Relaxed structures from a DFT study of Cu on Ga's site in GaSb (F-43m)

They can include metastable forms, forms that only their symmetry keeps from distorting, and reference structures, such as a clean host or a free molecule. Many lattices were held, and may come from another functional.

A supercell with the defect (1 Cu, 31 Ga and 32 Sb atoms, charge -2), relaxed in r2SCAN:
64
Lattice="0 12.2716 0 -12.2716 0 0 0 0 12.2716" pbc="T T T"
Ga -6.137 0 0.001
Ga -6.137 6.134 0
Ga 0.001 6.135 0.001
Ga -9.239 3.033 0.057
Ga -3.036 9.235 0.056
Sb -10.818 1.452 1.455
Sb -4.579 1.529 1.529
Sb -7.671 4.6 1.532
Sb -1.529 4.578 1.529
Sb -10.742 7.692 1.531
Sb -4.602 7.668 1.532
Sb -7.692 10.741 1.529
Sb -1.457 10.813 1.456
Ga -9.237 0.054 3.034
Ga -12.216 3.032 3.034
Ga -0.056 9.236 3.036
Ga -3.034 12.216 3.035
Ga -6.13 3.058 3.059
Ga -9.213 6.141 3.059
Ga -3.058 6.129 3.059
Ga -6.141 9.212 3.059
Sb -7.67 1.529 4.601
Sb -1.528 1.528 4.581
Sb -10.74 4.6 4.601
Sb -4.598 4.598 4.599
Sb -7.672 7.672 4.6
Sb -1.53 7.668 4.602
Sb -10.743 10.741 4.58
Sb -4.601 10.74 4.602
Ga -12.27 -0.001 6.137
Ga -9.212 3.058 6.141
Ga -3.058 3.058 6.131
Ga -6.133 6.137 6.138
Ga 0.001 6.134 6.136
Ga -9.213 9.213 6.131
Ga -3.057 9.213 6.141
Ga -6.137 12.27 6.136
Sb -10.743 1.531 7.692
Sb -4.602 1.53 7.67
Sb -7.672 4.598 7.673
Sb -1.531 4.601 7.671
Sb -10.741 7.669 7.67
Sb -4.597 7.675 7.676
Sb -7.671 10.741 7.671
Sb -1.529 10.742 7.692
Ga -3.037 0.053 9.235
Ga -0.057 3.034 9.238
Ga -6.142 3.057 9.214
Ga -9.213 6.129 9.213
Ga -3.058 6.141 9.214
Ga -12.217 9.235 9.237
Ga -6.131 9.213 9.215
Ga -9.238 12.217 9.238
Sb -7.693 1.529 10.744
Sb -10.743 4.579 10.742
Sb -4.602 4.601 10.741
Sb -7.671 7.669 10.741
Sb -1.53 7.691 10.744
Sb -4.581 10.742 10.744
Sb -1.458 1.453 10.813
Sb -10.818 10.815 10.816
Ga -3.034 3.034 12.216
Ga -9.238 9.236 12.216
Cu -0.004 12.269 12.27

A supercell with the defect (1 Cu, 107 Ga and 108 Sb atoms, charge -2), relaxed in r2SCAN:
216
Lattice="0 18.4074 0 -18.4074 0 0 0 0 18.4074" pbc="T T T"
Ga -12.296 0 0
Ga -6.11 0 0
Cu 0 0 0
Ga -9.203 3.063 0
Ga -12.273 6.134 0.006
Ga 0 6.111 0
Ga -15.344 9.204 0
Ga -9.203 9.204 0
Ga -3.062 9.204 0
Ga -6.133 12.274 0.006
Ga 0 12.297 0
Ga -9.203 15.345 0
Ga -15.375 3.032 0.058
Ga -3.031 15.376 0.058
Sb -16.954 1.454 1.455
Sb -10.745 1.531 1.532
Sb -4.571 1.529 1.53
Sb -13.807 4.6 1.531
Sb -7.667 4.598 1.534
Sb -1.53 4.57 1.53
Sb -16.876 7.662 1.532
Sb -10.737 7.671 1.534
Sb -4.599 7.666 1.534
Sb -13.809 10.741 1.534
Sb -7.671 10.736 1.534
Sb -1.532 10.745 1.532
Sb -16.878 13.837 1.53
Sb -10.742 13.808 1.534
Sb -4.601 13.806 1.531
Sb -13.837 16.878 1.53
Sb -7.663 16.876 1.532
Sb -1.455 16.953 1.455
Ga -15.375 0.059 3.031
Ga -18.349 3.032 3.031
Ga -0.058 15.376 3.031
Ga -3.031 18.349 3.031
Ga -9.203 0 3.062
Ga -12.277 3.07 3.069
Ga -6.119 3.052 3.051
Ga -15.337 6.131 3.069
Ga -9.201 6.133 3.065
Ga -3.052 6.12 3.051
Ga -12.274 9.206 3.065
Ga -6.133 9.202 3.065
Ga 0 9.204 3.062
Ga -15.355 12.288 3.051
Ga -9.206 12.275 3.065
Ga -3.07 12.278 3.069
Ga -6.13 15.338 3.069
Ga -12.288 15.356 3.051
Sb -13.807 1.53 4.601
Sb -7.667 1.533 4.599
Sb -1.53 1.529 4.571
Sb -16.877 4.6 4.601
Sb -10.737 4.601 4.602
Sb -4.595 4.594 4.595
Sb -13.806 7.671 4.602
Sb -7.668 7.668 4.602
Sb -1.534 7.666 4.599
Sb -16.874 10.741 4.599
Sb -10.74 10.739 4.602
Sb -4.602 10.736 4.602
Sb -13.813 13.813 4.595
Sb -7.672 13.806 4.602
Sb -1.531 13.806 4.601
Sb -16.878 16.878 4.571
Sb -10.742 16.874 4.599
Sb -4.601 16.877 4.601
Ga -12.273 0.006 6.133
Ga 0 0 6.11
Ga -15.337 3.07 6.13
Ga -9.201 3.066 6.132
Ga -3.052 3.052 6.119
Ga -18.401 6.134 6.133
Ga -12.273 6.135 6.134
Ga -6.128 6.129 6.128
Ga -15.342 9.206 6.132
Ga -9.203 9.204 6.133
Ga -3.065 9.202 6.132
Ga -12.279 12.279 6.128
Ga -6.134 12.273 6.134
Ga -0.006 12.274 6.133
Ga -9.206 15.342 6.132
Ga -3.07 15.338 6.13
Ga -15.355 15.356 6.119
Ga -6.133 18.402 6.133
Sb -16.876 1.531 7.663
Sb -10.737 1.533 7.671
Sb -4.599 1.533 7.667
Sb -13.806 4.601 7.672
Sb -7.668 4.601 7.668
Sb -1.534 4.598 7.667
Sb -16.874 7.671 7.671
Sb -10.738 7.669 7.67
Sb -4.601 7.668 7.668
Sb -13.807 10.739 7.668
Sb -7.67 10.738 7.67
Sb -1.534 10.736 7.671
Sb -16.874 13.808 7.667
Sb -10.74 13.806 7.668
Sb -4.602 13.806 7.672
Sb -13.809 16.874 7.667
Sb -7.671 16.873 7.671
Sb -1.532 16.876 7.663
Ga -15.344 0 9.203
Ga -9.203 0 9.203
Ga -3.062 0 9.203
Ga -12.274 3.066 9.206
Ga -6.133 3.066 9.201
Ga 0 3.063 9.203
Ga -15.342 6.133 9.206
Ga -9.203 6.134 9.203
Ga -3.065 6.133 9.201
Ga -12.274 9.204 9.203
Ga -6.133 9.204 9.203
Ga 0 9.204 9.203
Ga -15.342 12.275 9.201
Ga -9.203 12.274 9.203
Ga -3.065 12.275 9.206
Ga -12.274 15.342 9.201
Ga -6.133 15.342 9.206
Ga 0 15.345 9.203
Sb -13.809 1.533 10.742
Sb -7.671 1.533 10.737
Sb -1.532 1.531 10.745
Sb -16.874 4.598 10.742
Sb -10.74 4.601 10.74
Sb -4.602 4.601 10.737
Sb -13.807 7.668 10.74
Sb -7.67 7.669 10.738
Sb -1.534 7.671 10.737
Sb -16.874 10.736 10.737
Sb -10.738 10.738 10.738
Sb -4.601 10.739 10.74
Sb -13.806 13.806 10.737
Sb -7.668 13.806 10.74
Sb -1.534 13.808 10.742
Sb -16.876 16.876 10.745
Sb -10.737 16.873 10.737
Sb -4.599 16.874 10.742
Ga -6.133 0.006 12.273
Ga 0 0 12.296
Ga -15.355 3.052 12.287
Ga -9.206 3.066 12.274
Ga -3.07 3.07 12.277
Ga -12.279 6.129 12.279
Ga -6.134 6.135 12.273
Ga -0.006 6.134 12.273
Ga -15.342 9.202 12.274
Ga -9.203 9.204 12.274
Ga -3.065 9.206 12.274
Ga -18.401 12.274 12.273
Ga -12.273 12.273 12.273
Ga -6.128 12.279 12.279
Ga -15.337 15.338 12.277
Ga -9.201 15.342 12.274
Ga -3.052 15.356 12.287
Ga -12.273 18.402 12.273
Sb -16.878 1.529 13.837
Sb -10.742 1.533 13.809
Sb -4.601 1.53 13.807
Sb -13.813 4.594 13.813
Sb -7.672 4.601 13.806
Sb -1.531 4.6 13.807
Sb -16.874 7.666 13.809
Sb -10.74 7.668 13.807
Sb -4.602 7.671 13.806
Sb -13.806 10.736 13.806
Sb -7.668 10.739 13.807
Sb -1.534 10.741 13.809
Sb -16.877 13.806 13.807
Sb -10.737 13.806 13.806
Sb -4.595 13.813 13.813
Sb -13.807 16.877 13.807
Sb -7.667 16.874 13.809
Sb -1.53 16.878 13.837
Ga -9.203 0 15.344
Ga -6.13 3.07 15.337
Ga -9.206 6.133 15.342
Ga -3.07 6.131 15.337
Ga -12.274 9.202 15.342
Ga -6.133 9.206 15.342
Ga 0 9.204 15.344
Ga -15.337 12.278 15.337
Ga -9.201 12.275 15.342
Ga -12.277 15.338 15.337
Ga -3.031 0.059 15.375
Ga -0.058 3.032 15.375
Ga -12.288 3.052 15.355
Ga -15.355 6.12 15.355
Ga -3.052 12.288 15.355
Ga -18.349 15.376 15.375
Ga -6.119 15.356 15.355
Ga -15.375 18.349 15.375
Sb -13.837 1.529 16.878
Sb -7.663 1.531 16.876
Sb -16.878 4.57 16.878
Sb -10.742 4.598 16.874
Sb -4.601 4.6 16.877
Sb -13.809 7.666 16.874
Sb -7.671 7.671 16.874
Sb -1.532 7.662 16.876
Sb -16.876 10.745 16.876
Sb -10.737 10.736 16.874
Sb -4.599 10.741 16.874
Sb -13.807 13.806 16.877
Sb -7.667 13.808 16.874
Sb -1.53 13.837 16.878
Sb -10.745 16.876 16.876
Sb -4.571 16.878 16.878
Sb -1.455 1.454 16.954
Sb -16.954 16.953 16.954
Ga -3.031 3.032 18.348
Ga -15.375 15.376 18.348
Ga -6.133 6.134 18.401
Ga -12.273 12.274 18.401

A supercell with the defect (1 Cu, 31 Ga and 32 Sb atoms, charge -2), relaxed in HSE06 with r2SCAN's correction to the forces for the k-mesh:
64
Lattice="0 12.2056 0 -12.2056 0 0 0 0 12.2056" pbc="T T T"
Ga -6.104 0 0
Ga -6.103 6.102 -0.001
Ga -0.001 6.103 0
Cu 0 12.204 0
Ga -9.186 3.021 0.054
Ga -3.023 9.183 0.055
Sb -10.745 1.459 1.46
Sb -4.557 1.522 1.521
Sb -7.628 4.578 1.522
Sb -1.521 4.556 1.521
Sb -10.685 7.649 1.522
Sb -4.579 7.627 1.523
Sb -7.649 10.684 1.521
Sb -1.461 10.744 1.461
Ga -9.185 0.054 3.022
Ga -12.152 3.02 3.021
Ga -6.098 3.042 3.042
Ga -9.164 6.108 3.042
Ga -3.043 6.097 3.042
Ga -6.109 9.163 3.042
Ga -0.055 9.183 3.022
Ga -3.022 12.151 3.022
Sb -7.627 1.522 4.578
Sb -1.522 1.521 4.557
Sb -10.683 4.578 4.577
Sb -4.574 4.574 4.574
Sb -7.632 7.632 4.574
Sb -1.523 7.627 4.579
Sb -10.685 10.684 4.556
Sb -4.579 10.683 4.578
Ga -6.103 0 6.103
Ga -0.001 0 6.104
Ga -9.164 3.042 6.107
Ga -3.043 3.042 6.098
Ga -6.103 6.103 6.103
Ga 0 6.102 6.102
Ga -9.164 9.163 6.098
Ga -3.043 9.163 6.108
Sb -10.684 1.523 7.649
Sb -4.578 1.522 7.627
Sb -7.631 4.575 7.631
Sb -1.523 4.578 7.627
Sb -10.684 7.628 7.627
Sb -4.574 7.632 7.632
Sb -7.628 10.684 7.627
Sb -1.522 10.684 7.649
Ga -3.022 0.054 9.185
Ga -6.108 3.042 9.163
Ga -0.055 3.021 9.185
Ga -9.164 6.098 9.163
Ga -3.043 6.107 9.163
Ga -12.153 9.183 9.184
Ga -6.099 9.163 9.163
Ga -9.185 12.152 9.184
Sb -7.649 1.523 10.683
Sb -1.46 1.46 10.746
Sb -10.684 4.557 10.683
Sb -4.578 4.578 10.683
Sb -7.628 7.628 10.683
Sb -1.522 7.649 10.684
Sb -10.746 10.745 10.744
Sb -4.557 10.684 10.684
Ga -3.022 3.021 12.152
Ga -9.185 9.184 12.152

A supercell with the defect (1 Cu, 31 Ga and 32 Sb atoms, charge -2), relaxed in PBEsol with r2SCAN's correction to the forces for the k-mesh:
64
Lattice="0 12.2541 0 -12.2541 0 0 0 0 12.2541" pbc="T T T"
Ga -6.128 0.001 -0.001
Ga -6.128 6.126 -0.001
Ga 0.001 6.128 -0.001
Ga -9.227 3.028 0.059
Ga -3.03 9.224 0.057
Sb -10.809 1.443 1.447
Sb -1.444 10.809 1.444
Sb -4.572 1.527 1.527
Sb -7.66 4.595 1.529
Sb -1.525 4.571 1.526
Sb -10.727 7.684 1.527
Sb -4.594 7.659 1.528
Sb -7.682 10.728 1.526
Ga -9.224 0.056 3.03
Ga -12.198 3.027 3.03
Ga -0.058 9.225 3.03
Ga -3.029 12.197 3.028
Ga -6.122 3.054 3.054
Ga -9.201 6.134 3.054
Ga -3.053 6.12 3.053
Ga -6.133 9.2 3.053
Sb -7.659 1.529 4.595
Sb -1.528 1.527 4.573
Sb -10.724 4.595 4.594
Sb -4.591 4.592 4.591
Sb -7.662 7.663 4.592
Sb -1.528 7.659 4.594
Sb -10.728 10.728 4.571
Sb -4.594 10.726 4.593
Ga -6.128 -0.001 6.127
Ga 0 0 6.127
Ga -9.201 3.053 6.134
Ga -3.055 3.054 6.122
Ga -6.127 6.127 6.127
Ga 0 6.126 6.127
Ga -9.201 9.201 6.121
Ga -3.054 9.2 6.133
Sb -10.729 1.529 7.684
Sb -4.595 1.529 7.659
Sb -7.662 4.592 7.662
Sb -1.529 4.595 7.659
Sb -10.725 7.66 7.659
Sb -4.592 7.663 7.662
Sb -7.661 10.727 7.66
Sb -1.528 10.728 7.681
Ga -3.031 0.055 9.224
Ga -0.06 3.029 9.226
Ga -6.135 3.053 9.201
Ga -9.202 6.12 9.201
Ga -3.055 6.133 9.2
Ga -12.2 9.223 9.223
Ga -6.123 9.2 9.2
Ga -9.228 12.197 9.226
Sb -7.685 1.527 10.728
Sb -10.728 4.57 10.727
Sb -4.594 4.594 10.725
Sb -7.66 7.659 10.725
Sb -1.528 7.683 10.727
Sb -4.572 10.727 10.727
Sb -1.447 1.443 10.808
Sb -10.811 10.806 10.808
Ga -3.029 3.028 12.198
Ga -9.225 9.225 12.198
Cu 0.001 0 12.251
